compound	space group	system	functional	remark	result	experiment
4H-elemental silver	No. 194	substitutional platinum (site 1 of 2), 6.25% Pt	DFT (PBE)	-	cell parameter a 2.930 angstrom; c-axis lattice parameter 9.493 angstrom; average distance from the dopant site to its 12 nearest neighbors 2.911 angstrom; volumetric strain based on volume per atom -1.097 %	-
B2 Mo5 Si1	No. 69	substitutional germanium on the silicon site, 1 in 4	DFT (PBE)	doubtful: it includes the strain energy of another functional's geometry	substitution energy 0.95 eV	-
alpha-vanadia	-	-	DFT (PBEsol)	-	cell parameter a 3.540 angstrom; unit-cell parameter b 11.53 angstrom; c-axis lattice parameter 4.333 angstrom; ρ_calc 3.414 g cm⁻³; average nearest-neighbor distance 1.692 angstrom; shortest interatomic contact 1.583 angstrom	a = 3.545, b = 11.498, c = 4.345 Å (diffraction, on the paper's own axes), density = 3.357 g/cm³ (rhombic, 291 K)
TiRu2Cu	P4/mmm	(110) surface, 8.7 Å film	PW91	-	WF 4.51 eV	-
C1 Si3	No. 156	substitutional aluminum on the carbon site (site 1 of 2), 1 in 8	SCAN	doubtful: it includes the strain energy of another functional's geometry	substitution energy 1.57 eV	-
rock-salt YAs	Fm-3m	Te substituting for As, 1 in 16	DFT (PBEsol)	-	density of states N(E) averaged over approximately EF ± 0.4 eV 0.141 states/eV per atom	-
ordered Mg0.5Zn0.5O	No. 8	-	rigid-ion Morse (force field)	-	atomic volume 11.8 Å³ per atom	-
nickel monophosphide	No. 61	-	DFT (PBE)	doubtful: it includes the strain energy of another functional's geometry	E_f -0.44 eV per atom	-
orthorhombic tridymite (silicon dioxide)	No. 20	(110)-oriented surface, 13.1 Å film	DFT (LDA)	-	theoretical Eg^dir 1.750 eV	bulk SiO2 (P42/mnm): optical gap = 8.75 eV (single crystal, 290 K, optical absorption threshold)
TiSi2O6	C2	N substituting for O (site 3 of 3), 1 in 24	SevenNet-0+D3(BJ) (machine-learned potential)	-	substitution energy 4.97 eV	-
CoNiAs2 (cobalt nickel arsenide)	No. 164	(11-20)-oriented surface, 5.4 Å film	DFT (PBE)	-	density of states N(E) averaged over approximately EF ± 0.2 eV 0.787 states/eV per atom	-
(100) orthorhombic copper germanium selenide surface	-	8.0 Å film	DFT (PBEsol)	-	average nearest-neighbor distance 2.348 angstrom; film thickness (nucleus to nucleus) 6.503 angstrom; shortest interatomic contact 2.316 angstrom	-
Ge1 O8 Si1 Sn2	No. 65	-	HSE06+D3(BJ)	-	theoretical largest spacing between adjacent energy levels near the Fermi level 2.916 eV; theoretical occupied-unoccupied gap 2.916 eV	-
C1 Ge3 Si2 Sn2	No. 25	substitutional gallium on the tin site (next to 2 C), 25% Ga	DFT (r2SCAN)	-	cell parameter a 3.875 angstrom; unit-cell parameter b 7.522 angstrom; c-axis lattice parameter 5.638 angstrom; average distance from the dopant site to its 2 nearest neighbors 2.151 angstrom; volumetric strain based on volume per atom -3.523 %	-
ε-Fe2N-type tungsten semicarbide	-	substitutional titanium on the tungsten site, 16.7% Ti	DFT (r2SCAN)	-	cell parameter a 5.217 angstrom; c-axis lattice parameter 4.767 angstrom; average distance from the dopant site to its 3 nearest neighbors 2.116 angstrom; volumetric strain based on volume per atom -0.281 %	-
AuInSe2 (gold indium selenide)	No. 160	2D form, 3 layers	PBE+D3(BJ)	doubtful	WF 4.49 eV	-
Mg2CdZnO4 (magnesium cadmium zinc oxide)	No. 38	(010)-oriented surface, 8.0 Å film	MACE-MPA-0 (machine-learned potential)	-	surface energy 2.57 J/m2	-
Pd2Ni5	C2/m	(100) surface, 8.3 Å film	DFT (LDA)	-	surface energy 2.45 J/m2	-
Li1 Na1 Nb1 O6 Ta1	No. 146	-	HSE06@PBE	-	theoretical bandgap energy 5.10 eV	-
wurtzite ZnO	P63mc	-	hybrid DFT (HSE06)	-	theoretical largest spacing between adjacent energy levels near the Fermi level 2.436 eV; theoretical occupied-unoccupied gap 2.436 eV	band gap = 3.37 eV (wurtzite, bulk)
Ni-W compound NiW	No. 123	(110)-oriented surface, 11.2 Å film	DFT (r2SCAN)	-	theoretical bandgap energy 0.00 eV	-
alpha-molybdenum diboride	-	-	DFT (r2SCAN)	-	density of states N(E) averaged over approximately EF ± 0.2 eV 0.478 states/eV per atom; avg. Fermi velocity vF 6.688 10⁵ m/s	-
(010) C1 Hf2 N3 V2 surface	No. 12	4.6 Å film	DFT (PBEsol)	-	theoretical bandgap energy 0.00 eV	-
MnB2	P6/mmm	neutral O interstitial, 24-atom cell	DFT (PBEsol)	doubtful	largest on-site spin moment 2.364 μB	-